Simulation summary

At the r2SCAN level, the calcium gold aluminum germanide Ca2Au3Al4Ge2 [Cmmm, #65] shows a real dielectric function ε_1(633 nm) of -3.0 and an imaginary relative permittivity (2nk) at 633 nm of 11. At the r2SCAN level, Ni6ZnAl8 [R-3] shows a worst-axis resistivity scaling figure of merit ρ_0 × λ of 19.6 ×10⁻¹⁶ Ω m². At the r2SCAN level, double perovskite Ba2CdReO6 shows a zz component of the Ba electric-field-gradient tensor in its principal axis system of -2.24 ×10²¹ V/m², an asymmetry parameter of the electric field gradient at Ba of 0.00, an unsigned quadrupole coupling constant (QCC) of Ba of 12.8 MHz, a maximum barium nuclear quadrupole resonance (NQR) frequency of 6.39 MHz, a zz component of the Cd electric-field-gradient tensor in its principal axis system of -0.51 ×10²¹ V/m² and an asymmetry parameter of the electric field gradient at Cd of 0.00. Experimentally, Pr2CuO4 (I4/mmm) has a bulk modulus of 160 GPa (powder, 300 K, X-ray diffraction under pressure). At the r2SCAN level, T′-Pr2CuO4 [I4/mmm] (remark: 4f levels left out; 4f moments left out) shows a bandgap pressure coefficient α_P of 3.6 meV/GPa, a calculated hydrostatic deformation potential of the gap (dE_g/dlnV) of -0.52 eV, a calculated direct band gap deformation potential ∂E_g,dir/∂ln V of -0.15 eV, a normalized volume derivative of the magnetic moment, (V/M)(dM/dV) of 0.11 and a B of 144 GPa. At the r2SCAN level, CrPt5 intermetallic [Cmmm, #65] shows a 44 component of the elastic stiffness tensor in Voigt notation of 78.8 GPa, a 55 component of the elastic stiffness tensor in Voigt notation of 101 GPa and a 66 component of the elastic stiffness tensor in Voigt notation of 100 GPa. At the r²SCAN+U shifted to the HSE06 gap level, the lithium nickel manganese oxide Li2NiMn2O6 [Cmce, #64] shows a n_a(589 nm) of 2.44, a b-axis refractive index at 589 nm of 2.39 and a c-axis refractive index at 589 nm of 2.13. At the r2SCAN level, SrAu6Ga2 [C2/m] shows a Sr 4d projected DOS at the Fermi level (states/eV per Sr atom) of 0.26, an Au 5d projected DOS at the Fermi level (states/eV per Au atom) of 0.077, a Ga 4s projected DOS at the Fermi level (states/eV per Ga atom) of 0.12 and a Ga 4p projected DOS at the Fermi level (states/eV per Ga atom) of 0.38. At the r2SCAN level, the cesium gold iodide Cs8Au5I [I-4, #82] shows a DOS at E_F of 0.84 per eV per atom. At the HSE06 level, RbZn4SbO7 [P63mc, #186] shows a calculated direct gap E_g^dir of 2.85 eV, a calculated electronic band gap E_g with SOC included of 2.84 eV and a calculated smallest same-k valence-to-conduction gap with SOC of 2.85 eV. At the r2SCAN level, Ti3Fe2Ga3 [P-62m] shows a ΔE_f of -0.33 eV atom⁻¹. At the r2SCAN level, Ni6GeSi [P4/mmm, #123] shows a n(Si 3p) per atom summed over filled states of 3.1 and an occupied Si 3p band center relative to the Fermi level of -5.08 eV. At the r²SCAN+rVV10 level, C24H36F3NO2 [P1, #1] shows an average QTAIM atomic volume of C of 8.3 Å3, an average QTAIM atomic volume of H of 6.6 Å3, an average QTAIM atomic volume of O of 14.0 Å3, an average QTAIM atomic volume of N of 9.8 Å3 and an average QTAIM atomic volume of F of 14.9 Å3. At the r2SCAN level, NiAuSn intermetallic [Pnma, #62] shows a worst-axis resistivity scaling figure of merit ρ_0 × λ of 17.4 ×10⁻¹⁶ Ω m². According to r2SCAN, Y2Sc2Sn2N [I4/mmm] has an average spin moment per Y atom including induced moments of 0.22 μB and an average spin moment per Sc atom including induced moments of 0.25 μB. According to r2SCAN, Ca2Pt3Ga4Ge [P-4m2] has a Ca 3d projected DOS at the Fermi level (states/eV per Ca atom) of 0.36, a Pt 5d projected DOS at the Fermi level (states/eV per Pt atom) of 0.28, a Ga 4s projected DOS at the Fermi level (states/eV per Ga atom) of 0.062, a Ga 4p projected DOS at the Fermi level (states/eV per Ga atom) of 0.44, a Ge 4s projected DOS at the Fermi level (states/eV per Ge atom) of 0.079 and a Ge 4p projected DOS at the Fermi level (states/eV per Ge atom) of 0.26. At the r²SCAN+rVV10 level, CsAgPuSe3 [Cmcm] shows a net magnetization of 0.00 μB per atom. At the r²SCAN+rVV10 level, the silver lead zirconium chloride Ag2PbZrCl8 [P-1, #2] shows a n(Ag 4d) per atom summed over filled states of 9.9, a mean energy of the filled silver 4d states measured from the valence band edge of -1.82 eV, a n(Pb 6s) per atom summed over filled states of 2.0, a mean energy of the filled lead 6s states measured from the valence band edge of -6.78 eV, a n(Pb 6p) per atom summed over filled states of 1.2 and a n(Zr 4d) per atom summed over filled states of 2.4. At the r²SCAN+rVV10 level, the potassium palladium indium chloride KPdInCl6 [P312, #149] shows a conduction-band effective mass parallel to the ab plane of 18 m₀ and a m_e*[001] of 11 m₀. At the r2SCAN level, the iron arsenide Fe3As [Pm-3m, #221] shows a normalized volume derivative of the magnetic moment, (V/M)(dM/dV) of 0.45 and a B of 155 GPa. At the r²SCAN+rVV10 level, C4H4CuIN2S [P-1] shows a m_e* of 5.80 m₀. At the r2SCAN level, TiMoZn6 [P4/mmm] shows a λ at the reflectance dip of 600 nm and a R_min at the reflectivity dip of 42 %. According to r2SCAN, ErWO4Br [P-1, #2] has a shear modulus of 27.2 GPa, a Young's modulus (Y) of 71.1 GPa, a Poisson's ratio σ of 0.31, a crystallographic density D_x of 6.70 g/cm3, a B of 60.5 GPa and a Ranganathan–Ostoja-Starzewski anisotropy index of 1.2. According to r²SCAN+U, CuCoP2O7 [P1, #1] has a hole effective mass at 29° from the normal to the ac plane of 4.4 m₀, a m_h at 26° to [100] of 10 m₀ and a hole eff. mass (9° from ab-plane normal) of 19 m₀. At the r2SCAN level, Ba2Pd3GaSn4 intermetallic [P-4m2, #115] shows a calculated electronic band gap E_g with SOC included of 0.00 eV.